Calculated properties

DFT (r2SCAN) run on YbPt5 (P6/mmm) (remark: 4f levels left out) finished: calculated E_gap = 0.00 eV
hybrid DFT (HSE06) run on tetragonal Mg4ZnSn3 (P4/mmm), (110) face, 9.1 Å film finished: calculated E_gap = 0.00 eV
DFT (PBEsol) run on UIrSi3 (I4mm), (100) surface, 4.1 Å film finished: calculated E_gap = 0.00 eV; vs expt.: bulk UIrSi3 (I4mm): band gap = 0 eV (a metal, no gap)
HSE12s run on rhombohedral Hf2ZrN2 (R3m), (11-20) face, 9.6 Å film finished: calculated E_gap = 0.00 eV
r2SCAN+D3(BJ) run on rhombohedral Cd4ZnS4Te (R3m) (remark: doubtful: the gap is so narrow that the bands may be crossed or inverted) finished: calculated E_gap = 0.13 eV
AM05 run on cubic YAl3N4 (Pm-3m) finished: calculated E_gap = 1.49 eV
DFT (PBEsol) run on Sc2Ni2In (P4/mbm), (100) surface, 3.5 Å film finished: calculated E_gap = 0.00 eV
hybrid DFT (HSE06) run on La2Zn3Al6 (P-62m), (10-10) surface, 13.4 Å film finished: calculated E_gap = 0.00 eV
hybrid DFT (HSE06) run on AgCl (silver monochloride), slab model of the (001) surface, about 8 Å thick finished: calculated E_gap = 2.54 eV
r2SCAN+SOC run on monoclinic Y2IrSi2 (C2/m), (010) face, 8.3 Å film finished: calculated E_gap = 0.00 eV
hybrid DFT (HSE06) run on orthorhombic LaPt2Ge (Pnma) finished: calculated E_gap = 0.00 eV
r2SCAN+rVV10 run on tetragonal TaV2Mn3 (P4/mmm), (101) face, 8.3 Å film finished: calculated E_gap = 0.00 eV